compound	space group	system	functional	remark	top optical phonon [cm⁻¹]	lab value
Ti3HfO8	I-42m, No. 121	-	DFT-PBEsol	without LO-TO splitting	789	-
Ti4Ni3P8	P-4m2	-	PET-OMat-S (machine-learned potential)	without LO-TO splitting	388	-
InAlSb2	P-4m2	+2.4% uniaxial strain along [001]	PET-MAD-S 1.6+D3(BJ) (machine-learned potential)	without LO-TO splitting	314	-
Zn6S2Se3Te	P3m1	-	MACE-MPA-0 (machine-learned potential)	without LO-TO splitting	296	-
VTaK2O6	P4mm, No. 99	-	PET-OMat-S (machine-learned potential)	without LO-TO splitting	925	-
hexagonal diamond Si	P6_3/mmc, No. 194	-	DFT-PBEsol	without LO-TO splitting	504	highest zone-centre phonon = 516 cm⁻¹ (4-layer polytype, powder, Raman at room temperature)
L10 NiCu	P4/mmm	-	DFT (r2SCAN)	without LO-TO splitting	288	-
InN	F-43m	-	MACE-MPA-0 (machine-learned potential)	without LO-TO splitting	437	InN (F-43m): highest zone-centre phonon = 457 cm⁻¹ (film, Raman scattering)
ZnSiN2	R3m, No. 160	under biaxial strain of -2.4% in the (0001) plane, other dimensions fixed	DFT-PBEsol	without LO-TO splitting	1042	-
Al3Ga2ScN6	P3m1, No. 156	-	DFT-PBE	without LO-TO splitting	790	-
HgZnSTe	Pmm2, No. 25	-	DFT (r2SCAN)	without LO-TO splitting	239	-
HgCdSTe	P3m1, No. 156	-	DFT-PBE	without LO-TO splitting	239	-
GeSi7C8	P3m1, No. 156	-	DFT-PBE	without LO-TO splitting	917	-
In3PAsBi	Imm2, No. 44	-	MACE-MPA-0 (machine-learned potential)	without LO-TO splitting	272	-
VTiN2	Pmm2, No. 25	-	SevenNet-l3i5 (machine-learned potential)	without LO-TO splitting	653	-
Ag5Cl4Br	C2/m, No. 12	-	DFT-PBEsol	without LO-TO splitting	188	-
Cu2La	P6/mmm, No. 191	-	MACE-MPA-0 (machine-learned potential)	without LO-TO splitting	171	-
W2NbTaS8	Cmmm, No. 65	-	PET-OMAD-S (machine-learned potential)	without LO-TO splitting	513	-
ZnHgSeTe	R3m, No. 160	uniaxially strained by +1% along [11-20]	DFT-PBE	without LO-TO splitting	193	-
Fe7CoN2	P4/mmm, No. 123	-	SevenNet-l3i5 (machine-learned potential)	without LO-TO splitting	468	-
Al7Rh3TaW	P312, No. 149	-	PET-OMAD-S (machine-learned potential)	without LO-TO splitting	379	-
AlGaAsSb	Pmm2, No. 25	ε_biax = -2% in the (001) plane	SevenNet-0+D3(BJ) (machine-learned potential)	without LO-TO splitting	319	-
rock-salt HfC	-	uniaxially strained by +2% along [001], zero transverse strain	DFT-PBE	without LO-TO splitting	427	-
InScY2N4	I4/mmm, No. 139	-	DFT-PBE	without LO-TO splitting	501	-
CoPd5Si2Ge	Amm2, No. 38	-	PET-OMat-S (machine-learned potential)	without LO-TO splitting	368	-
InAlAsSb	Pmm2	-	DFT-PBE	without LO-TO splitting	315	-
Pb2HfZrO6	P4/mmm	at 4 GPa	MACE-MPA-0 (machine-learned potential)	without LO-TO splitting	769	-
Sc2AlGaP4	P3m1	-	MACE-MPA-0 (machine-learned potential)	without LO-TO splitting	389	-
KSbO2	R-3m, No. 166	-	DFT-PBEsol	without LO-TO splitting	383	-
SrHfP2	R-3m	at 1.5 GPa	revPBE	without LO-TO splitting	325	-
SiO2	R32, No. 155	-	rigid-ion Morse (force field)	without LO-TO splitting	1042	SiO2 (rutile (stishovite), P42/mnm): highest zone-centre phonon = 967 cm⁻¹ (Raman scattering)
CuZn2GaS4	I-42m	+1% uniaxial strain along [001]	DFT-PBEsol	without LO-TO splitting	351	-